Calculated properties

Task: estimate the hybrid DFT (HSE06) result for RbIF2 [P6_3/mmc, No. 194] (lattice parameters set to CsIF2 values).
Answer: calculated band gap 3.70 eV

Task: estimate the rMS-RPBEl result for Zr4RhCu [Cmmm, No. 65].
Answer: electronic density of states near the Fermi level (within about 0.2 eV) 0.567 states/eV per atom

Task: estimate the DFT (r2SCAN) result for Cs3K3BrCl2I3 [Cm, No. 8].
Answer: average electron effective mass 0.39 m_e

Task: estimate the DFT (PBEsol) result for BaCuSi2P3 [P2_1/m, No. 11].
Answer: lowest zone-centre optic mode frequency (negative when imaginary) 58.77 cm^-1

Q: What does DFT (r2SCAN) give for GaB3Sb2As2 [Cm, No. 8] (+2% axial strain along [010] at fixed cross-section) (remark: doubtful: differences from other cells or methods may come from unequal k-meshes, smearings or other settings; without LO-TO splitting)?
A: The highest-frequency Γ mode without LO–TO splitting is 618 cm^-1.

Task: estimate the PET-OMat-S (machine-learned potential) result for MgTiZn6 [P4/mmm, No. 123].
Answer: GH 32.51 GPa, VRH Young's modulus 85.23 GPa, C11 125.2 GPa, C12 34.75 GPa, C13 67.81 GPa and C33 85.41 GPa

Task: estimate the HSE06+D3(BJ) result for TiTe2S [P2_1/m, No. 11].
Answer: electronic density of states near the Fermi level (within about 0.4 eV) 0.171 states/eV per atom and energy of mixing ΔE_mix (reference states: TiS3 and TiTe3, both in space group P21/m) -3.058 meV per atom

Q: What does r²SCAN+D3(BJ)-ATM give for BiTeF [P63mc] (remark: without LO-TO splitting)?
A: The highest-frequency Γ mode without LO–TO splitting is 216 cm^-1.

Q: What does optB86b-vdW give for ordered Hf0.75Zr0.25B [Cm, No. 8] (remark: doubtful: it includes the strain energy of another functional's geometry)?
A: The energy of mixing ΔE_mix (reference states: HfB and ZrB, both in space group Cmcm) is 2.475 meV per atom.

Task: estimate the DFT (r2SCAN) result for Ba3In4O9 [R-3, No. 148].
Answer: mean atomic volume 15.4 A^3/atom

Q: What does DFT (PBEsol) give for CdHg6Te7 [R3m, No. 160]?
A: The mean atomic volume is 34.4 A^3/atom.

Q: What does hybrid DFT (HSE06) give for BaMg6Al2 [P4/mmm, No. 123] (remark: doubtful: it includes the strain energy of another functional's geometry)?
A: The formation energy is -0.09 eV/atom.

Q: What does AM05 give for YWN3 [Pm, No. 6]?
A: The average electron effective mass is 0.26 m_e.

Task: estimate the DFT (r2SCAN) result for NiCuIn4 [P4/mmm, No. 123] (remark: without LO-TO splitting).
Answer: highest-frequency Γ mode without LO–TO splitting 192 cm^-1

Q: What does DFT (r2SCAN) give for Rb2KInI3Br [Pm] (remark: doubtful)?
A: The hole effective mass (harmonic mean over directions) is 1.538 m_e.

Q: What does PBEsol on HSE06 bands + spin-orbit coupling give for indium monotelluride (InTe) [R3m, No. 160]?
A: The isotropic average of the electron mobility at room temperature is 987.0 cm²/Vs, the μe,ab (300 K) is 855.6 cm²/Vs, the c-axis electron mobility at room temperature is 1250 cm²/Vs, the average electron mobility in the strained plane at room temperature is 855.6 cm²/Vs, the electron mobility μ⊥ (perpendicular to the strained plane, T = 300 K) is 1250 cm²/Vs and the hole mobility μh at room temperature (averaged over directions) is 345.5 cm²/Vs.
Experiment gives InTe (I4/mcm) a hole mobility of 21 cm²/(V s) (polycrystal, 6.8e+19 carriers per cm³, 295 K, Hall mobility, Hall effect and resistivity).